Simulation summary

tetragonal Eu₂AgGa₇ (P4̄m2, tetragonal); DFT-r2SCAN; V/N 20.2 Å^3/atom
tetragonal YCo₂B₂ (I4/mmm, tetragonal); DFT-r2SCAN; V/N 11.8 Å^3/atom [measured: volume 11.84 Å³/atom (diffraction)]
tetragonal LaFeSi (P4/nmm, tetragonal); DFT-PBEsol; V/N 19.2 Å^3/atom
monoclinic Ca₄Ni₃C₅ (C2/m, monoclinic); DFT-r2SCAN; V/N 15.5 Å^3/atom
orthorhombic Hf₃RuRh₄ (Pbam, orthorhombic); DFT-r2SCAN; V/N 16.1 Å^3/atom
SrLa2Al2O7 (Cmmm); DFT-HSE06; V/N 11.8 Å^3/atom
Hf2MnSi2 (C2/m); DFT-r2SCAN; V/N 16.1 Å^3/atom
rhombohedral V₅Al₂C₃ (R3̄m, rhombohedral); DFT-r2SCAN; V/N 11.3 Å^3/atom
double perovskite Ba2MnMoO6 (Fm-3m); DFT-r2SCAN; V/N 13.7 Å^3/atom [measured: volume 13.62 Å³/atom (diffraction)]
orthorhombic ZrWMo (Imma, orthorhombic); DFT-r2SCAN; V/N 18.4 Å^3/atom
orthorhombic TiCoNi₂ (Amm2, orthorhombic); DFT-r2SCAN; V/N 11.4 Å^3/atom
orthorhombic dichromium carbide (Pbcn, orthorhombic); DFT-r2SCAN; V/N 10.6 Å^3/atom
hexagonal boron nitride (P6₃/mmc, hexagonal); DFT-r2SCAN; V/N 9.3 Å^3/atom [measured: volume 9.04 Å³/atom (diffraction)]
rhombohedral KYTe₂ (R3̄m, rhombohedral); r2SCAN+rVV10; V/N 35.0 Å^3/atom
Co3Sn7 (Im-3m); DFT-r2SCAN; V/N 19.3 Å^3/atom
YV6Sn4Sb2 (P6/mmm), no spin; DFT-r2SCAN; V/N 18.4 Å^3/atom
monoclinic Th₂SnC₂ (C2/c, monoclinic); DFT-r2SCAN; V/N 22.1 Å^3/atom
cubic silver tetracyanoborate (P4̄3m, cubic); DFT-r2SCAN; V/N 18.9 Å^3/atom
CoRh2 (Immm); DFT-r2SCAN; V/N 13.2 Å^3/atom
hexagonal Hf₃C₂Sb (P6₃/mmc, hexagonal); DFT-r2SCAN; V/N 15.7 Å^3/atom
cubic WRu₂Zn (Fm3̄m, cubic); DFT-r2SCAN; V/N 14.0 Å^3/atom
hexagonal GST-124 (R3̄m, rhombohedral); r2SCAN+rVV10; V/N 31.0 Å^3/atom
orthorhombic NbV₃O₈ (Cmmm, orthorhombic); DFT-HSE06; V/N 10.3 Å^3/atom
orthorhombic NdNb₂O₆F (Imma, orthorhombic); DFT-r2SCAN; V/N 14.3 Å^3/atom
tetragonal Cu₃AsTe₄ (I4̄2m, tetragonal); r2SCAN+rVV10; V/N 26.1 Å^3/atom
CeIr2 (Fd-3m); DFT-r2SCAN; V/N 18.2 Å^3/atom
monoclinic barium tetrafluoroborate (C2/m, monoclinic); DFT-r2SCAN; V/N 12.6 Å^3/atom [measured: volume 12.61 Å³/atom (200 K, diffraction)]
Ac2C2Te (C2/c); DFT-r2SCAN; V/N 26.5 Å^3/atom
monoclinic CoC₆H₂O₄N₂·4H₂O (C2/c, monoclinic); r2SCAN+rVV10; V/N 9.1 Å^3/atom [measured: volume 9.51 Å³/atom (100 K, diffraction)]
α-LAH; DFT-r2SCAN; V/N 11.2 Å^3/atom [measured: volume 11.47 Å³/atom (diffraction)]
Tl3HoS3 (P21/m); r2SCAN+rVV10; V/N 28.1 Å^3/atom
Sr2Sn(OH)8 (P21/c); r2SCAN+rVV10; V/N 9.6 Å^3/atom [measured: volume 9.86 Å³/atom (diffraction)]